DFT results

WCo₄Al in P3̄m1
functional: r²SCAN+rVV10
volume: 12 Å³ per atom

TiSi₂ (titanium disilicide) in P2₁/m
functional: r2SCAN
volume: 14 Å³ per atom
observed: TiSi2 (Fddd): volume = 14.14 Å³/atom (diffraction)

Si₅C₃Sn₂ in Cm
functional: r2SCAN
volume: 16 Å³ per atom

Pt₂Sn₅ in R3̄m
functional: PBEsol
volume: 23 Å³ per atom

Ba2CN2I2 in C2/m
functional: r2SCAN
volume: 30 Å³ per atom

Ti₅Ir₆Zn in Immm
functional: PET-OMat-S (machine-learned potential)
volume: 15 Å³ per atom

NbW₄S₁₀ in Cm
functional: rVV10
volume: 19 Å³ per atom

BaPo in Fm-3m
functional: PBEsol
volume: 44 Å³ per atom

Co₃Cu₂NiAl₆ in Pm
functional: SG4
volume: 12 Å³ per atom

AlGaBi₂V₄O₁₆ in P1
functional: r2SCAN
volume: 12 Å³ per atom

Pt5NiCu4 in P4/mmm
functional: PBEsol
volume: 13 Å³ per atom

Y₄SeS₂ in R3̄m
functional: r2SCAN
volume: 24 Å³ per atom

TiNi₂Cu in Pmmn
functional: MACE-MPA-0 (machine-learned potential)
volume: 12 Å³ per atom

Sr2PbO4-type manganese orthogermanate
functional: SevenNet-l3i5 (machine-learned potential)
remark: not the ground state
volume: 11 Å³ per atom

Cd₆SnO₈ in Fm3̄m
functional: HSE06
volume: 14 Å³ per atom

TiTa₆W in Pm3̄
functional: SCAN+rVV10
volume: 17 Å³ per atom

Mg₂Ge₂PSb₃ in C2
functional: PBEsol
volume: 28 Å³ per atom

Pd₆In₅Sn₃ in Cm
functional: PBEsol
volume: 21 Å³ per atom

CdNiF₄ in Cmmm
functional: r2SCAN
volume: 13 Å³ per atom

ScFe₄Si₂ in P4₂/mnm
functional: PET-OMat-S (machine-learned potential)
volume: 13 Å³ per atom

Zr₁₂C₆AsP₂Se₃ in P6̄2m
functional: SevenNet-0 (machine-learned potential)
volume: 16 Å³ per atom

Ta3NbS8 in Immm
functional: HSE06
volume: 20 Å³ per atom

Fe2CoNi4 in I4/mmm
functional: r2SCAN
volume: 11 Å³ per atom

Rb₈K₄As₃P in Imm2
functional: MACE-MPA-0 (machine-learned potential)
volume: 41 Å³ per atom